With DFT (LDA), we obtain for the (11-20) surface plane of ordered Zr0.5Ti0.5N [No. 187] (4.6 Å thick film) a workfunction of 3.7 eV. With DFT (LDA), we obtain for the (001) surface plane of B1 CZr (7.1 Å thick film) a workfunction of 4.0 eV. Measurements on CZr (Fm-3m) find a work function of 3.8 eV. Calculations on the (001) surface plane of Pt-Cu-Al compound PtCu2Al2 [No. 12] (8.9 Å thick film) with DFT-r2SCAN yield a workfunction of 3.8 eV. Calculations on a slab model of the (100) surface of TiNbO4 (titanium niobium oxide) (~13 Å thick ({110} of the parent tetragonal lattice)) with HSEsol (remark: doubtful: this k-mesh is coarse for a metal) yield a workfunction of 4.8 eV. Calculations on the (100) surface plane of WTiO4 (tungsten titanium oxide) [No. 44] (4.0 Å thick film) with DFT-PBE yield a workfunction of 3.7 eV. Calculations on the (001) surface plane of PtCo2Si6 (platinum cobalt silicide) [No. 71] (5.7 Å thick film) with DFT-PBEsol yield a workfunction of 4.9 eV. Calculations on the (001) surface plane of Cu (3.6 Å thick film) with PBE+D3(BJ) yield a workfunction of 4.7 eV. As measured, it has a work function of 4.59 eV (fcc, single crystal, (001) face). Calculations on a nanosheet of ordered W0.5Mo0.5Te2 [No. 6] (1L) with PBE+D3(BJ) yield a workfunction of 4.4 eV. With DFT-PBEsol, we obtain for the (11-20) surface plane of AsMnO3 [No. 160] (5.5 Å thick film) (remark: doubtful) a workfunction of 6.0 eV. With DFT-r2SCAN, we obtain for a nanosheet of Ta2ZnS4 (tantalum zinc sulfide) [No. 164] (2L) (remark: doubtful) a workfunction of 5.3 eV. With DFT-PBE, we obtain for Se substituting for S (next to 2 Hf and 1 Te) in a sheet of Hf2Te3S3 (1 in 12) (remark: doubtful) a workfunction of 4.7 eV. Calculations on a nanosheet of S2Se2SnZr [No. 6] (2L) with DFT-r2SCAN yield a workfunction of 6.1 eV. With DFT (LDA), we obtain for the (110) surface of RuIr [P4/mmm] (3.8 Å film) a workfunction of 5.6 eV. Calculations on the (001) surface plane of MnP-type PdSi (9.1 Å thick film) with DFT (LDA) yield a workfunction of 4.9 eV. Calculations on a slab model of the (110) surface of Ir-Co-Al compound IrCoAl2 (approximately 8 Å thick) with DFT-PBEsol yield a workfunction of 5.0 eV. Calculations on a slab model of the (0001) surface of Bi (thickness ~8 Å, Sn replacing the outermost Bi atoms) with DFT-PBE yield a workfunction of 4.3 eV. With DFT-PBEsol, we obtain for the (111) surface plane of Ni (9.9 Å thick film) a workfunction of 5.3 eV. Measurements on it find a work function of 5.22 eV (fcc, single crystal, (111) face, thermionic emission). With vdW-DF-cx, we obtain for a nanosheet of TaWS4 (tantalum tungsten sulfide) [No. 8] (2L) a workfunction of 5.8 eV. With DFT-PBE, we obtain for the (100) surface of Al3In [I4/mmm] (8.4 Å film) a workfunction of 4.2 eV. With DFT-PBEsol, we obtain for a neutral Se-on-Bi antisite (site 1 of 3) in a sheet of Bi3SbSeTe5 (20-atom cell) (remark: doubtful) a workfunction of 5.2 eV. Calculations on the (110) surface plane of CaB6 (calcium boride) [No. 221] (14.7 Å thick film) with rSCAN yield a workfunction of 5.2 eV. When CaB6 (Pm-3m) is measured, the work function is 2.86 eV (thermionic emitter). Calculations on the (010) surface of AuIn2Sn2 [Fmm2] (9.7 Å film) with DFT-PBE yield a workfunction of 4.2 eV. With DFT-PBEsol, we obtain for the (001) surface plane of β-tin Si (7.2 Å thick film) a workfunction of 4.5 eV. Measurements on Si (Fd-3m) find a work function of 4.85 eV (single crystal, (001) face, 2x1 reconstructed clean surface). With DFT-PBE, we obtain for the (100) surface plane of Pt-Cd-Pb compound PtCdPb [No. 129] (9.5 Å thick film) a workfunction of 4.0 eV. With rev-vdW-DF2, we obtain for the (001) surface plane of HfTa2C3 (hafnium tantalum carbide) [No. 139] (13.5 Å thick film) a workfunction of 3.9 eV. With DFT (LDA), we obtain for the (10-10) surface plane of COZr2 [No. 166] (3.8 Å thick film) a workfunction of 3.6 eV. With DFT-PBE, we obtain for a nanosheet of W2TaMoSe8 (tungsten tantalum molybdenum selenide) a workfunction of 5.3 eV. Calculations on the (110) surface plane of Heusler Ga2IrLi (4.3 Å thick film) with DFT-PBEsol yield a workfunction of 3.8 eV. With DFT-PBE, we obtain for the (010) surface of ZrPtGe2 [Pmn21] (6.2 Å film) a workfunction of 3.9 eV. With DFT-PBE, we obtain for the (100) surface plane of CrB-type GeY [No. 63] (8.6 Å thick film) a workfunction of 3.8 eV. With optB86b-vdW, we obtain for a nanosheet of C [No. 166] (4L) (remark: doubtful) a workfunction of 4.4 eV. Experiment gives C (graphene, P63/mmc) a work function of 4.34 eV (monolayer, film). With DFT-r2SCAN, we obtain for a slab model of the (101) surface of Co-Sn compound CoSn2 (thickness ~8 Å, Bi replacing the outermost Sn atoms) a workfunction of 4.1 eV.